HSE03 predicts that hexagonal SnCdYb [P-62m, hexagonal] has a theoretical band gap of 0.0 eV. Measurements on it find a band gap of 0 eV (a metal, no gap).